Ba₂TiSnO₆ (P4/mmm), -0.8% biaxial strain in the (100) plane
functional: GGA-PBEsol
average volume per atom: 13.3 Å3/atom

Hf₃W₃CN₅ (P3m1)
functional: PET-OMat-S (machine-learned potential)
elastic stiffness constant C44: 172.4 GPa
Voigt-Reuss-Hill Poisson ratio ν_VRH: 0.322
longitudinal wave speed c_L in a polycrystal: 5.555 km/s
aggregate shear-wave velocity V_S: 2.850 km/s
Θ_D (elastic): 426.5 K

Ta₂O₅ (Cmmm)
functional: GGA-PBE
average volume per atom: 14.1 Å3/atom
measured: Ta2O5 (Pmmm): volume = 12.73 Å³/atom (diffraction)

In₃Ga₃N₄As₂ (Cm), +3% biaxial strain in the (001) plane
functional: GGA-PBE
D(E) averaged from about 0.4 eV below to about 0.4 eV above E_F: 0.085 states/eV per atom